{"formula": "MoP", "sg": "P-6m2", "case": "+3% biaxial strain in the (11-20) plane, other dimensions held", "xc": "r2SCAN", "remark": "without LO-TO splitting", "highest zone-center phonon [cm-1]": 375, "measured": "unstrained MoP (P-6m2): highest zone-centre phonon = 409 cm⁻¹ (single crystal, Raman at room temperature)"}
{"formula": "δ-Pd2Al3", "sg": "P-3m1", "xc": "TM", "density of states within about 0.2 eV of the Fermi level [states/eV per atom]": 0.239}
{"formula": "CsRb2MgBr5", "sg": "Immm", "case": "+0.75% (100) biaxial strain", "xc": "LDA", "calculated band gap [eV]": 3.60}
{"formula": "TaNi2As2", "sg": "P-3m1", "case": "keeping the HfNi2As2 lattice", "xc": "HSE06", "calculated band gap [eV]": 0.00}
{"formula": "Sc2As", "sg": "P4/nmm", "xc": "HSE06", "elastic constant C33 [GPa]": 223.2, "elastic constant C44 [GPa]": 61.08, "Poisson's ratio (Hill average)": 0.213, "longitudinal speed of sound in a polycrystal [km/s]": 6.190, "transverse speed of sound in a polycrystal [km/s]": 3.736, "elastic Debye temperature [K]": 454.8}
{"formula": "Fe3PtB2", "sg": "Fmm2", "case": "keeping the Fe3NiB2 lattice", "xc": "PBEsol", "lowest optical phonon at the zone centre (negative if imaginary) [cm⁻¹]": 93.39}
{"formula": "LuCu4In", "sg": "F-43m", "case": "+1.2% (001) biaxial strain", "xc": "PET-MAD-S 1.6 (machine-learned potential)", "lowest optical phonon at the zone centre (negative if imaginary) [cm⁻¹]": 117.1}
{"formula": "TiMoSe3Te", "sg": "P3m1", "xc": "rev-vdW-DF2", "volume [Å³/atom]": 23.0}
{"formula": "BeAg2SnTe4", "sg": "I-42m", "xc": "HSE06", "volume [Å³/atom]": 30.3}
{"formula": "Rb2HgO2", "sg": "I4/mmm", "xc": "PBEsol", "volume [Å³/atom]": 24.1, "measured": "volume = 24.20 Å³/atom (diffraction)"}
{"formula": "CdHf3N4", "sg": "Pm-3m", "xc": "r2SCAN", "density [g/cm³]": 12.29, "mean distance to the nearest neighbour [Å]": 2.282, "lattice constant a [Å]": 4.564, "mean distance from the Cd site to its 6 nearest neighbours [Å]": 2.282}
{"formula": "GaAl3As2Sb2", "sg": "P3m1", "case": "sheared by +2.25% between the [0001] and [11-20] axes", "xc": "HISS+SOC", "calculated smallest direct gap [eV]": 0.516, "energy relative to the unstrained cell [meV/atom]": 1.358, "shear stress [GPa]": 0.752}
{"formula": "SrCa2Se3", "sg": "P-3m1", "xc": "PET-OMAD-S (machine-learned potential)", "shear modulus (Hill average) [GPa]": 30.63, "Young's modulus (Hill average) [GPa]": 75.75, "elastic constant C11 [GPa]": 86.27, "elastic constant C12 [GPa]": 25.21, "elastic constant C13 [GPa]": 32.16, "elastic constant C33 [GPa]": 79.66}
{"formula": "Rb2TeO2F4", "sg": "I4/m", "case": "-0.8% uniaxial strain along [001]", "xc": "PBEsol", "static dielectric constant": 5.6}
{"formula": "CsKOsO4", "sg": "I-4", "case": "on the lattice of CsRbOsO4", "xc": "HSE06", "calculated band gap [eV]": 2.57}
{"formula": "TiSe2", "sg": "P63mc", "case": "-0.8% (0001) biaxial strain", "xc": "r2SCAN+D3(BJ)", "volume [Å³/atom]": 21.9, "measured": "unstrained TiSe2 (P-3m1): volume = 21.80 Å³/atom (diffraction)"}